{"formula": "CdZnSeTe", "sg": "R3m", "case": "+1.6% biaxial strain in the (0001) plane", "xc": "Stillinger-Weber (force field)", "volume [A^3/atom]": 28.7}
{"formula": "δ2-MoN", "xc": "SevenNet-l3i5 (machine-learned potential)", "volume [A^3/atom]": 10.2, "lab value": "MoN (P63mc): volume 10.01 Å³/atom (diffraction)"}